With r2SCAN meta-GGA, we obtain for orthorhombic VAs (Cmcm) a calculated density of 6.39 g/cm^3, a decomposition energy (negative if stable) of -88 meV per atom, a cohesive energy of 4.43 eV atom⁻¹ and a D(EF) of 0.29 per eV per atom. In the lab, VAs (Pnma) shows a density of 6.28 g/cm³.

Calculations on rhombohedral GaAl4Sb5 (R3m) (temperature: 300) with r2SCAN meta-GGA yield a lattice thermal conductivity along [001] at 300 K obtained by solving the BTE with r2SCAN force constants of 28.82 W m⁻¹ K⁻¹.

With r2SCAN meta-GGA, we obtain for orthorhombic KLiO (Cmce) a V/N of 14.5 Å^3/atom.

Calculations on trigonal Hf2C (P-3m1) with r2SCAN meta-GGA yield an incompressibility of 147 GPa.

With r2SCAN+rVV10, we obtain for monoclinic K3SiTe3 (C2/m) a shear modulus G of 11 GPa and a Young's modulus of elasticity of 26 GPa.

With r2SCAN meta-GGA, we obtain for tetragonal KMgAs (P4/nmm) a shear modulus G of 20 GPa and a Young's modulus of elasticity of 49 GPa.

With r2SCAN+U, we obtain for cubic Cs2KMoF6 (Fm-3m) a calculated density of 4.36 g/cm^3 and a decomposition energy (negative if stable) of -54 meV per atom. Experiment gives Cs2KMoF6 (Fm-3m) a density of 4.32 g/cm³ (elpasolite, powder).

With HSE06 hybrid DFT, we obtain for orthorhombic Sc2S3 (Fddd) a calculated Eg^dir of 2.02 eV. In the lab, Sc2S3 (Fddd) shows a band gap of 2.8 eV.

With r2SCAN+rVV10, we obtain for monoclinic RbAgHfTe3 (P21/m) a lattice contribution to the thermal conductivity at 300 K, maximized over direction (Boltzmann equation, r2SCAN functional) of 1.63 W m⁻¹ K⁻¹.

With r2SCAN meta-GGA, we obtain for orthorhombic TiRhAs (Pnma) an incompressibility of 194 GPa.

Calculations on the (110) surface of orthorhombic ZrNbSi (Pnma) with r2SCAN meta-GGA yield a surface energy of 2.35 J/m^2.

Calculations on tetragonal Ca4As2S (I-42d) with AMSET without the carriers' screening of phonons (r2SCAN's bands fitted to HSE06's, with spin-orbit coupling) yield a polar optical phonon (POP) fraction of intrinsic hole scattering at 300 K of 99 %, a p-type power factor anisotropy at 300 K (AMSET, best-axis peak over worst-axis value at the same doping) of 1.0, a doping-optimised p-type AMSET power factor along the most favourable axis at 300 K of 2.7 μW/(cm K²), a hole conductivity σp from AMSET (10¹⁹ holes/cm³, 300 K) of 42 S/cm and an AMSET carrier mobility at a p-type doping level of 10¹⁹ cm⁻³ and T = 300 K of 26 cm²/Vs.

Calculations on MnP-type PtGe (Pnma) with r2SCAN+rVV10 yield a formation enthalpy of -0.49 eV atom⁻¹. As measured, it has a formation enthalpy of -90.79 kJ/mol (direct synthesis calorimetry).

With MPB, on r2SCAN+rVV10 with the gap of HSE06, we obtain for ScIn3S6 (I41/amd) a minimum pitch between two waveguides at 1550 nm of 1579 nm.

Calculations on Sn3Te (P4/mmm) with r2SCAN+rVV10 yield a formation enthalpy of -0.07 eV atom⁻¹.

With HSE06 hybrid DFT, we obtain for tetragonal SmMnSbO (P4/nmm) (remark: 4f levels left out) a calculated Eg^dir of 1.45 eV.